PBEsol gives WNb2Hf2C5 (R3m) (R3m chemical order, 10% hetero-pairs) a mean atomic volume of 11.3 Å^3/atom.

MACE-MPA-0 (machine-learned potential) gives VLaO3 (C2/m) a mean atomic volume of 12.5 Å^3/atom. When VLaO3 (Pnma) is measured, the volume is 12.08 Å³/atom (diffraction).

r2SCAN predicts that TiHfYKO6 (F-43m) (under 8 GPa) has a mean atomic volume of 12.1 Å^3/atom.

PBEsol gives AlV2C MAX phase (P63/mmc) a mean atomic volume of 11.7 Å^3/atom.

PBEsol gives Al6ScBAs8 (P3m1) a mean atomic volume of 22.3 Å^3/atom.

PBEsol predicts that Ga5InAg (P4/mmm) ((110) plane strained biaxially by -2.4%) has a mean atomic volume of 19.4 Å^3/atom.

HSE12s predicts that Ir3PuB2 (P6/mmm) has a mean atomic volume of 13.3 Å^3/atom.

r2SCAN gives Mo2W3Ta3 (Immm) ([001] axis strained uniaxially by +1.2%) a mean atomic volume of 16.6 Å^3/atom.

PBEsol predicts that InLuSr2Te4 (P2/m) (under 2 GPa) has a mean atomic volume of 31.5 Å^3/atom.

PBEsol gives Sr6AlInO2 (Fm-3m) (-1.5% biaxial strain in the (001) plane) a mean atomic volume of 26.8 Å^3/atom.

PET-OMAD-S+D3(BJ) (machine-learned potential) gives InBr (Cmcm) a mean atomic volume of 28.6 Å^3/atom. Experiment gives InBr (Cmcm) a volume of 32.67 Å³/atom (diffraction).

r2SCAN gives Sc2SrS3O (Cmc21) ((001) plane strained biaxially by +2.25%) a mean atomic volume of 20.2 Å^3/atom.

PET-MAD-S 1.6 (machine-learned potential) predicts that CdSr2GeN (P21/m) ((001) plane strained biaxially by -3%) has a mean atomic volume of 24.2 Å^3/atom.

r²SCAN+rVV10 gives NiZr3Hf3Sb2 (P-62m) a mean atomic volume of 20.7 Å^3/atom.

r²SCAN+rVV10 predicts that simple cubic As has a mean atomic volume of 19.9 Å^3/atom. Experiment gives As (R-3m) a volume of 21.52 Å³/atom (299 K, diffraction).

LDA predicts that ZnAg2Ba2O2S2 (I4/mmm) has a mean atomic volume of 17.8 Å^3/atom.

PBEsol gives CrPt5 (P4/mmm) (-0.5% biaxial strain in the (001) plane) a mean atomic volume of 14.3 Å^3/atom.

MS-PBEl gives Ga2Ti2Fe (P4/mbm) a mean atomic volume of 15.2 Å^3/atom.

PBEsol gives Ca2Sr2Sb2Te (I4/mmm) a mean atomic volume of 37.5 Å^3/atom.

r2SCAN gives Sn5Ge6C (P3m1) a mean atomic volume of 26.1 Å^3/atom.

PBEsol gives Sb2Te3 (R-3c) a mean atomic volume of 34.9 Å^3/atom. When Sb2Te3 (R-3m) is measured, the volume is 31.24 Å³/atom (diffraction).

PBEsol gives Al4GaAsSb4 (Imm2) a mean atomic volume of 27.9 Å^3/atom.

PBEsol gives HfZr3Mo2Si4 (Amm2) a mean atomic volume of 16.6 Å^3/atom.

MACE-MPA-0 (machine-learned potential) predicts that W2VSi6 (Immm) has a mean atomic volume of 13.3 Å^3/atom.

PBEsol predicts that CdSiSbAs (I212121) has a mean atomic volume of 26.7 Å^3/atom.

vdW-DF-cx predicts that YFe2Ge2 (I4/mmm) (remark: doubtful: it relaxed to a cell whose proportions differ from the given one's by over 8%) has a mean atomic volume of 15.7 Å^3/atom.

PET-OMat-S+D3(BJ) (machine-learned potential) gives wurtzite CdO (P63mc) a mean atomic volume of 16.7 Å^3/atom. Experimentally, CdO (Fm-3m) has a volume of 12.95 Å³/atom (diffraction).

r2SCAN predicts that Y6MoO12 (R-3) has a mean atomic volume of 13.5 Å^3/atom.

PBEsol gives Cu7Co2 (P-31m) a mean atomic volume of 11.1 Å^3/atom.

BEEF-vdW gives GaZnSr6 (Cmmm) a mean atomic volume of 42.4 Å^3/atom.

SevenNet-0 (machine-learned potential) predicts that ordered Zr0.5Ti1.5Ge (Fmm2) has a mean atomic volume of 17.7 Å^3/atom.

r2SCAN predicts that HZnOF (Pmn21) has a mean atomic volume of 9.0 Å^3/atom. As measured, HZnOF (Pnma) has a volume of 9.38 Å³/atom (diffraction).